Compound & Symmetry & Case & observed & Method & Remark & Calculated electronic band gap [eV] \\
\hline
trigonal CTi2 & P-3m1 & - & - & r2SCAN+SOC & - & 0.00 \\
cubic lithium arsenide & Pm-3n & keeping the Li3P lattice & - & HSE06 & - & 1.49 \\
B2NP & P-4m2 & - & - & LAK & - & 1.85 \\
rhombohedral tantalum disulfide & R-3m & - & - & vdW-DF3-opt1 & - & 0.00 \\
monoclinic Ga2AlP2As & Cm & under uniaxial strain of -0.8% in the [100] direction & - & HSE06 & - & 2.10 \\
AlSiS & C2/m & - & - & HSE06 & - & 1.53 \\
CsAlSe2 & C2/c & - & - & HSE06 & - & 3.77 \\
tetragonal Sc2SiSe & P4/mmm & - & - & LDA & - & 0.00 \\
tetragonal Zn2SnGeP4 & I-4 & keeping the Cd2SnGeP4 lattice & - & optB88-vdW & - & 0.31 \\
rhombohedral SrCaNI & R3m & keeping the SrCaNBr lattice & - & HLE17 & - & 2.47 \\
orthorhombic Sn3Si6C & Imm2 & +3% (001) biaxial strain, out-of-plane dimension fixed & - & rev-vdW-DF2 & - & 0.00 \\
cubic ZnPd2Cu & Fm-3m & -1.6% equibiaxial strain in (110) & - & HSE03 & - & 0.00 \\
tetragonal Y3Si2 & P4/mbm & - & - & HISS & - & 0.00 \\
triclinic Bi2In2S5O & P1 & - & - & HSE06 & - & 1.97 \\
Cd2Zn3O5 & R3m & - & Cd0.4Zn0.6O (alloy, wurtzite, P63mc): optical gap = 2.95 eV (direct, electrodeposited polycrystalline film, optical transmission) & r2SCANh & - & 0.93 \\
hexagonal Zr2Zn2GaSn & P-6m2 & keeping the Zr2Zn2GaAl lattice & - & HSEsol & - & 0.00 \\
CdBe3SeTe3 & R3m & at 2 GPa & - & revPBE0 & - & 3.48 \\
trigonal W2Al & P-3m1 & - & - & LDA & - & 0.00 \\
tetragonal TiPd5Sb & P4/mmm & - & - & HSE06 & - & 0.00 \\
monoclinic MoW5Ru2C2N2 & C2 & - & - & SOGGA & - & 0.00 \\
trigonal BaCaCu2P2 & P-3m1 & - & - & HISS & doubtful & 0.44 \\
r-BN & R3m & at 1.5 GPa & BN (3-layer polytype, R3m) at ambient pressure: optical gap = 5.95 eV (8 K, micro-photoluminescence) & rev-vdW-DF2 & - & 4.00 \\
rhombohedral Ca2NiPt3 & R-3m & - & - & PBEsol & - & 0.00 \\
rhombohedral In2Al2AsSb3 & R3m & - & - & MN12-SX & - & 0.00 \\
cubic MnCoTe & F-43m & - & - & HSE06 & - & 0.00 \\
TaN & I41md & - & TaN (ε, hexagonal B35): band gap = 0 eV (a metal, no gap) & HSEsol & - & 0.96 \\
tetragonal Hf4CoMg & P4/mmm & - & - & optPBE-vdW & - & 0.00 \\
As2SSe2 & C2/m & - & As2SSe2 (amorphous): optical gap = 1.94 eV & evGW0@r2SCAN & - & 1.24 \\
orthorhombic InAl3P3As & Amm2 & - & - & HSE06 & - & 2.02 \\
tetragonal YSbO2F2 & P-4m2 & - & - & HSE06 & - & 1.98 \\
WN2 & P-6m2 & -1.2% biaxial strain in the (10-10) plane & - & TASK & - & 1.37 \\
monoclinic Al2Ga2TeSe2S & Pm & - & - & r2SCAN+D3(BJ) & - & 1.48 \\